Q: What does DFT-HSE06 give for InGa3N4 (indium gallium nitride) in Pmn21, #31?
A: The calculated electronic band gap is 2.35 eV.
In the lab, InGa3N4 (alloy, P63mc) shows a band gap of 2.55 eV (film, 105 nm, 295 K, optical transmission).

Q: What does DFT-r2SCAN give for Gd2Si3O9 in P63/mcm, #193?
A: The elastic shear modulus is 37 GPa and the modulus of elasticity is 102 GPa.

Task: estimate the r2SCAN+rVV10 result for the (001) surface of NaAgIn2Se4 in P2/c.
Answer: surface energy γ 0.57 J m-2

Q: What does DFT-r2SCAN give for the (21-30) surface of CaGa2N2 in P63/mmc?
A: The surface energy γ is 1.35 J m-2.